DFT results

## Cd2GeSiP4 [I-4]
r²SCAN+rVV10 results
total magnetic moment per atom: 0.0 μB per atom

## MgHf2O5 [Cmcm]
HSE06 results
volume per atom: 13 Å³/atom

## Pb8Te [R-3m]
r2SCAN results
theoretical E_gap: 0.0 eV

## orthorhombic zinc monoantimonide [Pbca]
r2SCAN results
modulus of rigidity (G): 35 GPa
tensile modulus: 87 GPa
observed: shear modulus 30.6 GPa (polycrystal, 295 K, from ultrasonic speeds and density), Young's modulus 80.6 GPa (single crystal, 300 K, Hill average of ultrasonic elastic constants)

## (001)-oriented MoZrN surface [P4/nmm]
r2SCAN results
remark: on (001), O next to Zr, H to N
H2O dissociated-state energy with the fragments next to each other (r2SCAN meta-GGA): -0.75 eV

## KRbSiS3 [C2/m]
HSE06 results
theoretical lowest direct bandgap: 3.94 eV
theoretical band gap including spin-orbit coupling: 3.88 eV
crystal density: 2.35 g/cm3
E_hull (compound itself excluded from the hull): -2 meV per atom

## samarium(III) selenite [P-1]
r²SCAN+D4 results
E_f: -2.1 eV atom⁻¹
observed: Sm2(SeO3)3 (phase not stated): formation enthalpy -2921 kJ/mol, or -2.162 eV/atom (298 K, decomposition equilibrium temperature dependence)

## (203)-oriented Ga16Co3Y4 surface [P4/mmm], without spin polarization
r2SCAN results
surface energy: 1.4 J m-2

## Ca3TeO6 [P21/c]
HSE06 results
theoretical E_gap: 5.5 eV

## B19 WIr [Pmma]
r2SCAN results
E_f: -0.3 eV atom⁻¹

## Ga24ScB7N32 [P1], without spin polarization
r2SCAN results
E_f: -0.6 eV atom⁻¹

## RhZr2 [I4/mcm]
r2SCAN results
modulus of rigidity (G): 10 GPa
tensile modulus: 28 GPa

## potassium holmium tungstate [C2/c]
HSE06 results
crystal density: 7.38 g/cm3
E_hull (compound itself excluded from the hull): -12 meV per atom

## CaIn2I8 [C2/m]
r²SCAN+rVV10 results
crystal density: 4.49 g/cm3
E_hull (compound itself excluded from the hull): 30 meV per atom
E_coh: 2.66 eV atom⁻¹

## Mg7Bi16TlO48 [Fmmm]
r²SCANh results
total magnetic moment per atom: 0.0 μB per atom

## GaMg2LiS4 [I-42m]
G0W0 from r²SCAN results
theoretical QP gap at the G0W0 level: 5.29 eV

## (01-11)-oriented Zr2YN3 surface [P-3m1]
r²SCAN+rVV10 results
surface energy: 2.2 J m-2

## CdBe4Pt5 [P4/mmm]
r2SCAN results
total magnetic moment per atom: 0.0 μB per atom

## double perovskite CdSr2TeO6
r2SCAN results
equilibrium crystal shape (ECS) elongation: 1.03
Wulff shape flatness: 1.02
area fraction of the dominant facet family in the Wulff shape: 29 %
weighted surface energy γ̄ (Wulff shape): 1.21 J m-2
energy of formation of a 5 nm nanocrystal: -2.043 eV atom⁻¹
Wulff crystal sphericity: 0.95

## manganese(II) molybdate [P-1]
r²SCAN+U results
modulus of rigidity (G): 27 GPa
tensile modulus: 73 GPa

## (131)-oriented SnCd2Rh3 surface [Cmmm]
r2SCAN results
surface energy: 1.4 J m-2

## CuRh3Sr2 [R-3m]
r2SCAN results
bulk modulus: 100 GPa

## Al2CoZr6 [P-62m], compare: mixture
RPBE against the same mixture relaxed again results
RPBE formation energy with respect to the mixture of competing phases: -21 meV per atom

## (131)-oriented NiTbGe3 surface [Cmmm]
RPBE results
remark: on (131), next to Ni and Tb
E_ads(dissociated CH4, adjacent fragments, RPBE): 1.06 eV

## Li4CaP2 [R-3m]
r2SCAN results
crystal density: 1.86 g/cm3
E_hull (compound itself excluded from the hull): 4 meV per atom
E_coh: 3.13 eV atom⁻¹

## TaAgK2S4 [Fddd]
r²SCAN+rVV10 results
crystal density: 3.81 g/cm3
E_hull (compound itself excluded from the hull): -4 meV per atom
E_coh: 4.37 eV atom⁻¹

## NbHf2C3 [Pnma]
r2SCAN results
volume per atom: 12 Å³/atom

## Ga4Fe3V9 [Pm], Au at infinite dilution
r2SCAN results
enthalpy of dissolution per Au atom: 0.04 eV
gold solution energy E_sol at saturation: 0.16 eV
Au impurity relaxation volume Ω_rel: 5.2 Å³

## LiCuIn2Se4 [I-4]
r²SCAN+rVV10 results
bulk modulus: 49 GPa

## Ir2HfSi [Cmcm]
r2SCAN results
E_f: -1.0 eV atom⁻¹

## (10-12)-oriented Nb10Ge7 surface [P-31m]
r2SCAN results
electron work function: 3.9 eV

## InNi4Zr [F-43m]
PBEsol results
volume per atom: 13 Å³/atom